Calculated properties

In4Ga2P3As3 (#115) by DFT (PBEsol) -> wavenumber of the lowest-lying optical phonon at the Brillouin zone centre (negative if imaginary) 40.41 1/cm
lanthanum chromium iridium phosphide (La2CrIr3P4) (#115) by hybrid DFT (HSE06) -> magnetization M 0.33 μB per atom
BaHSeI (#186), on the lattice of BaHSI by MS-B86bl (remark: doubtful) -> directional harmonic mean hole mass ⟨1/mh*⟩⁻¹ 2.162 m0
intermetallic Sc4RuIr (#97), at 4 GPa by HSEsol -> C33 252.0 GPa, C44 14.74 GPa, Poisson's ratio from the Hill-averaged bulk and shear moduli 0.377, polycrystalline longitudinal elastic wave velocity vl 5.000 km s⁻¹, speed of sound (shear waves, polycrystal) 2.220 km s⁻¹, elastic Debye temperature θD 280.2 K
Pb2Hg3SeTe4 (I4mm) by hybrid DFT (HSE06) -> theoretical band gap 0.00 eV
iron cobalt selenide (FeCoSe) (#164) by r²SCAN+D3(BJ) -> optical reflectivity at a wavelength of 589 nm 45.02 %, refractive index at 589 nm 3.693, k (589 nm) 2.201, refractive index at 193 nm 1.946, k (193 nm) 1.783
strontium vanadium oxide (Sr3V2O8) (#166), +2% biaxial strain in the (10-10) plane, other dimensions held by hybrid DFT (HSE06) -> theoretical band gap 5.31 eV; vs observed: unstrained Sr3V2O8 (R-3m): optical gap 3.75 eV (powder, diffuse reflectance edge)
Li4SiGeS6 (Cm), +3% biaxial strain in the (001) plane by PET-MAD-S 1.6 (machine-learned potential) -> volume 20.6 Å³ per atom
In2Sb2Al3As7 (#160), on the lattice of In2Ga2Al3As7 by hybrid DFT (HSE06) -> theoretical band gap 0.00 eV
FePt6Cu (P4/mmm) by BLYP -> volume 15.7 Å³ per atom
Cu2ZnGeS4 (#40) by MACE-MPA-0 (machine-learned potential) -> volume 19.3 Å³ per atom
intermetallic Au4Cu3 (#71) by EAM (force field) (remark: doubtful: it relaxed to a cell whose proportions differ from the given one's by over 8%) -> volume 14.9 Å³ per atom
COSe (#160) by r²SCAN+D4 -> volume 22.7 Å³ per atom
tantalum aluminum carbide (Ta5AlC2) (#187) by rSCAN -> DOS within ~0.2 eV of EF 0.519 states/eV per atom
ruthenium tantalum oxide (RuTaO4) (#13) by HISS -> magnetization M 0.17 μB per atom
silver tin titanium telluride (Ag2SnTiTe4) (#42) by vdW-DF2 -> enthalpy of formation -0.27 eV per atom
lithium scandium bismuth oxide (LiSc2BiO6) (#146), R3 order with 12% unlike pairs by r²SCAN+D3(BJ) -> enthalpy of formation -2.52 eV per atom
AlSI (#11) by rev-vdW-DF2 -> Voigt–Reuss–Hill shear modulus 9.91 GPa, polycrystalline Young's modulus (Hill) 24.33 GPa, Poisson's ratio from the Hill-averaged bulk and shear moduli 0.227
AlVCl4I2 (#12) by rVV10 -> wavenumber of the lowest-lying optical phonon at the Brillouin zone centre (negative if imaginary) 41.85 1/cm
Ba2WInO6 (Fm-3m) by rSCAN -> enthalpy of formation -2.60 eV per atom
tantalum tin oxide (Ta2SnO6) (#15), at 20 GPa by hybrid DFT (HSE06) -> theoretical minimum direct energy gap 2.295 eV, directional harmonic mean hole mass ⟨1/mh*⟩⁻¹ 0.614 m0
ZnMn2GeO6 (R3) by PET-OMat-S (machine-learned potential) -> C44 42.72 GPa, Poisson's ratio from the Hill-averaged bulk and shear moduli 0.307, polycrystalline longitudinal elastic wave velocity vl 6.433 km s⁻¹, speed of sound (shear waves, polycrystal) 3.395 km s⁻¹, elastic Debye temperature θD 514.2 K
intermetallic Ta3CuAu2Zn6 (#65) by r²SCAN+rVV10 -> DOS within ~0.4 eV of EF 0.344 states/eV per atom
intermetallic CuCo2Al3 (#139), +2.25% shear strain between [100] and [001] by hybrid DFT (HSE06) -> theoretical band gap 0.00 eV